DFT results

Within WC, BeGaAlSe4 in I-4 (+1.6% biaxial strain in the (001) plane) is found to have a volume per atom of 22.4 Å³ per atom.

Within r2SCAN, Sn4CO in P2/m is found to have a volume per atom of 20.5 Å³ per atom.

K2Li2SeTe in P4mm (uniaxial strain ∥ [110]: -2.4%) was studied in r2SCAN, where its volume per atom equals 26.8 Å³ per atom.

CuZn2GaS4 in I-4 was studied in HSE06, where its volume per atom equals 19.4 Å³ per atom. In experiments on CuZn2GaS4 (I-42m), the volume is 19.03 Å³/atom (299 K, diffraction).